Calculated properties

Measurements on Bi3Se4 (R-3m) at ambient pressure find a volume of 29.67 Å³/atom (diffraction). According to rev-vdW-DF2, Bi3Se4 in R-3m (at 1.5 GPa) has a cell volume per atom of 28 Å³/atom.